At the derived from the RPA on the spins' coupling (on r2SCAN+U's orbitals) level, monoclinic lanthanum copper iron oxide (La2CuFeO6) [P2_1/c, monoclinic] shows a magnitude of the RPA energy difference between FM and the most stable non-FM spin configuration of 442 meV per magnetic atom. According to r2SCAN, ZnGa2S4 [P-42m] has a V/N of 20.7 Å³ per atom. At the r2SCAN level, hexagonal zirconium tungsten osmium silicide (Zr3WOs3Si2) [P-62m, hexagonal] shows a net spin moment of 0.00 μB per atom. According to r2SCAN, thoreaulite (O6SnTa2) has a V/N of 13.0 Å³ per atom. In the lab, O6SnTa2 (Cc) shows a volume of 12.85 Å³/atom (diffraction). At the HSE06 level, ReBrCl3 [Pbca] shows a calculated band-gap energy of 2.33 eV. At the r2SCAN level, rhombohedral Ga2GeMgO6 [R3, rhombohedral] shows a formation energy per atom of -2.17 eV/atom. According to r2SCAN, the (3-2-12) surface of V12Cu3Ga4AlN4 [R3] has an E_surf of 2.57 J/m². According to r2SCAN, orthorhombic SrCu2Sn2Bi4 intermetallic [Cmmm, orthorhombic] has a D_calc of 8.59 g/cm3, an E_hull (compound itself excluded from the hull) of 167 meV/atom, an E_coh per atom of 2.87 eV/atom and an electronic density of states at the Fermi level N(EF) of 0.41 per eV per atom. According to r2SCAN+U, by a search for non-collinear orders, cubic cadmium manganese oxide (CdMn3O4) [P-43m, cubic] has a total magnetic moment allowing for noncollinear order of 0.00 μB per formula unit. At the r2SCAN level, cubic aluminum nitride (AlN) [Fd-3, cubic] shows a D_calc of 1.97 g/cm3, an E_hull (compound itself excluded from the hull) of 348 meV/atom and an E_coh per atom of 5.47 eV/atom. In experiments on AlN (P63mc), the cohesive energy is 266.96 kcal/mol, or 5.7883 eV per atom (enthalpy of atomisation at 298.15 K). In experiments on AlN (wurtzite, P63mc), the density is 3.26 g/cm³ (300 K). At the r2SCAN level, inverse Heusler CoFe2Ge shows a calculated band-gap energy of 0.00 eV. At the r2SCAN level, orthorhombic thallium palladium titanium oxide (TlPd2TiO5) [Cmmm, orthorhombic] shows a formation energy per atom of -1.49 eV/atom. At the r2SCAN level, trigonal tantalum nitride (Ta5N3) [P321, trigonal] shows a D_calc of 15.50 g/cm3, an E_hull (compound itself excluded from the hull) of 57 meV/atom, an E_coh per atom of 7.83 eV/atom and an electronic density of states at the Fermi level N(EF) of 0.34 per eV per atom. At the AFQMC on cohesion (against r2SCAN) level, Cu2ZnSiSeS3 [Cm] shows a change in cohesive energy on going from DFT to auxiliary-field QMC of 0.01 eV/atom. According to a photovoltaic cell's simulation (drift-diffusion, with HSE06's gap and AMSET on r2SCAN's bands), monoclinic ordered ZnGa0.5Al0.5SbSe [P2_1, monoclinic] (light: sun, lifetime: 1, gap: HSE06, bands: semilocal) has a PCE under solar illumination of 16.8 %, a Voc under sunlight of 1.10 V, a short-circuit current per unit incident power under solar illumination of 185 mA/W and a FF (solar illumination) of 83 %. At the spin-polarised G0W0@HSE06 level, rhombohedral vanadium molybdenum oxide (V3MoO6) [R3, rhombohedral] shows an energy of the lowest unoccupied d state relative to the CBM (G0W0 on HSE06) of 0.00 eV. According to r2SCAN, the (110) facet of orthorhombic manganese carbide (Mn2C) [Pbcn, orthorhombic] has a work function of 3.47 eV. According to r2SCAN+U, tetragonal lanthanum molybdenum oxide (La2Mo2O7) [I4_1/a, tetragonal] (remark: not an altermagnet) has a maximum spin polarization of the current over all directions of 0.00 %, a largest altermagnetic band splitting of 0.00 eV and an average altermagnetic spin splitting of 0.000 eV. At the r2SCAN level, orthorhombic scandium gallium hafnium oxide (ScGaHfO5) [Pnma, orthorhombic] shows a calculated direct band gap of 4.21 eV. According to rev-vdW-DF2, rhombohedral gallium vanadium sulfide (Ga2V3S6) [R32, rhombohedral] has a V/N of 18.2 Å³ per atom. According to r2SCAN, monoclinic AuBa2O8P2 [C2/m, monoclinic] has a bulk modulus B of 63 GPa. According to HSE06, orthorhombic strontium iron nitride (SrFeN) [Cmcm, orthorhombic] has a HSE06 mean altermagnetic band splitting of 0.035 eV. According to r2SCAN, trigonal Mn3CoIr4 intermetallic [P-3m1, trigonal] has a V/N of 13.7 Å³ per atom. At the r2SCAN level, orthorhombic beryllium hydride (BeH2) [Pnma, orthorhombic] shows a first-step weight loss due to H2 release of 18.28 %.